Simulation summary

| Compound | Space group | System | Method | Remark | Result | experimental value |
|---|---|---|---|---|---|---|
| Ti₄NbN₅ | R-3m, #166 | +3% uniaxial strain along [0001], other dimensions held | GFN1-xTB (tight binding) | - | strain energy 8.355 meV per atom; σ_uniaxial (tensile > 0) 9.193 GPa | - |
| VTi₃Si₂Ge₂ | Pm, #6 | -2.4% biaxial strain in the (010) plane | PBEsol | - | V/N 14.3 Å³ per atom | - |
| Sr₂ZrSnO₆ | I4/m, #87 | +1.5% biaxial strain in the (001) plane | PBEsol | - | strain energy 4.964 meV per atom; average in-plane stress (tensile positive) 4.091 GPa | - |
| W₄S₅Se₃ | Pm, #6 | Pm order with 40% unlike pairs | GFN1-xTB (tight binding) | - | theoretical lowest direct band-gap energy E_dir 1.791 eV | - |
| Hf₃Zr₂O₁₀ | R-3m, #166 | - | PBE | - | theoretical band gap E_g 3.48 eV | - |
| Pt₂SSe₂Te | Pm, #6 | -3.6% biaxial strain in the (100) plane | PBE+D3(BJ) | - | maximum distance from Pt to its first-shell neighbors 2.654 Å; strain perpendicular to the (100) plane 6.226 % | - |
| Rb₅Cl₃Br₂ | Immm, #71 | -0.5% biaxial strain in the (001) plane | PBEsol | - | conduction-band effective mass 0.39 m_0 | - |
| ScGa2PO7 | Cm | - | HSE06 | - | theoretical lowest direct band-gap energy E_dir 6.133 eV | - |
| β-tin(IV) nitride | - | - | PET-OMat-S (machine-learned potential) | without LO-TO splitting | highest-frequency Γ mode without LO–TO splitting 734 cm-1 | - |
| NbMo₃N₄ | P-3m1, #164 | - | PET-MAD-S 1.6 (machine-learned potential) | - | bulk modulus 297 GPa | - |
| yttrium monophosphide | Fm-3m, #225 | - | rev-vdW-DF2 | - | theoretical band gap E_g 0.00 eV | band gap 1.0 eV |
| GeSiS₂Se₂ | P1, #1 | P1 order with 58% unlike pairs | optB88-vdW | - | theoretical band gap E_g 1.53 eV | - |
| Hf₃Nb₃C₂N₄ | C2/m, #12 | C2/m order with 33% unlike pairs | PET-OMat-S (machine-learned potential) | - | relative energy vs. the C2/m ordering with 50% heteroatomic pairs -1.198 meV per atom | - |
| KSc₂TaO₆ | P4mm, #99 | - | MACE-MPA-0 (machine-learned potential) | - | V/N 13.3 Å³ per atom | - |
| LiNbO3-type nickel titanium oxide | - | - | WC | - | theoretical lowest direct band-gap energy E_dir 1.097 eV | - |
| orthorhombic magnesium silicon nitride | - | - | PBE | without LO-TO splitting | highest-frequency Γ mode without LO–TO splitting 931 cm-1 | highest zone-centre phonon 1026 cm⁻¹ (wurtzite-derived orthorhombic, powder, Raman) |